HSE06+D3(BJ) gives Se substituting for I (site 3 of 3) in LuSbI6 [C2] (1 in 24) a ΔE_sub of 1.92 eV. DFT (LDA) predicts that As2 In2 Mg1 [P63/mmc, #194] has a calculated energy gap of 0.00 eV. DFT-HSE06 gives wurtzite CdTe [P63mc] a calculated widest DOS gap near the Fermi level E_F of 1.619 eV and a calculated occupied-unoccupied gap of 1.619 eV. Measurements on CdTe (P63mc) find a band gap of 1.47 eV (film, UV-Vis absorption). optB86b-vdW gives BaThP2O8 [C2/c] a calculated widest DOS gap near the Fermi level E_F of 5.336 eV and a calculated occupied-unoccupied gap of 5.336 eV. HSE12s gives a neutral copper-site vacancy (V_Cu) in Cu1 Ni4 P3 Y2 [P-4m2, #115] (supercell of 40 atoms) a N(E) within ~0.4 eV of E_F of 0.308 states/eV per atom. DFT-PBEsol gives tungsten incorporated on the nickel sublattice (W_Ni) in L12 MnNi3 (on 1 of 24 sublattice sites) a lattice parameter a of 3.522 angstrom, a mean distance between the dopant and its 12 nearest neighbours of 2.522 angstrom and a relative variation of the volume per atom of 1.547 %. DFT-r2SCAN gives tantalum incorporated on the hafnium sublattice (Ta_Hf) in Ge1 Hf3 Si2 Ti3 [P31m, #157] (on 1 of 9 sublattice sites) a ΔE_sub of 0.35 eV. r²SCAN+SOC gives Pt2Ag [I4/mmm] a N(E) within ~0.4 eV of E_F of 0.847 states/eV per atom.